formula & space group & theory & remark & result & experiment \\
\hline
Ta3O6N & Cm & G0W0 with the Bethe-Salpeter equation (from r2SCAN) & estimated for the indirect exciton, with the direct one at 3.60 eV & computed optical gap by G0W0 and the Bethe-Salpeter equation 3.21 eV & - \\
K2Cd2O3 (potassium cadmium oxide) & P2_1/c & G0W0 with the Bethe-Salpeter equation (from r2SCAN) & - & computed optical gap by G0W0 and the Bethe-Salpeter equation 1.96 eV; energy of the lowest direct exciton by G0W0 and the Bethe-Salpeter equation 1.96 eV; computed binding energy of the exciton that the optical gap counts 0.19 eV & - \\
Zn3Se2S & Cc & G0W0 with the Wannier-Mott model (from r2SCAN) & with the binding by the Wannier-Mott model & computed optical gap by G0W0 and the Bethe-Salpeter equation 2.81 eV; energy of the lowest direct exciton by G0W0 and the Bethe-Salpeter equation 2.81 eV & - \\
SrBi2O6 (strontium bismuth oxide) & P-31m & G0W0 with the Bethe-Salpeter equation (from r2SCAN) & estimated for the indirect exciton, with the direct one at 2.94 eV & computed optical gap by G0W0 and the Bethe-Salpeter equation 2.71 eV & band gap 1.93 eV (PbSb2O6 type) \\
chalcopyrite CdSiAs2 & I-42d & G0W0 with the Wannier-Mott model (from r2SCAN) & with the binding by the Wannier-Mott model & computed optical gap by G0W0 and the Bethe-Salpeter equation 1.48 eV; energy of the lowest direct exciton by G0W0 and the Bethe-Salpeter equation 1.48 eV & band gap 1.6 eV \\
SrSiO3 & P-1 & G0W0 with the Bethe-Salpeter equation (from r2SCAN) & - & computed optical gap by G0W0 and the Bethe-Salpeter equation 6.86 eV; energy of the lowest direct exciton by G0W0 and the Bethe-Salpeter equation 6.86 eV; computed binding energy of the exciton that the optical gap counts 0.70 eV & - \\
Tm2TiO5 & Pnma & G0W0 with the Bethe-Salpeter equation (from r2SCAN) & estimated for the indirect exciton, with the direct one at 4.95 eV; 4f levels left out & computed optical gap by G0W0 and the Bethe-Salpeter equation 4.82 eV & - \\
Al2MoO6 (aluminum molybdenum oxide) & P4_2/mnm & G0W0 with the Bethe-Salpeter equation (from r2SCAN) & - & computed optical gap by G0W0 and the Bethe-Salpeter equation 2.02 eV; energy of the lowest direct exciton by G0W0 and the Bethe-Salpeter equation 2.02 eV; computed binding energy of the exciton that the optical gap counts 0.47 eV & - \\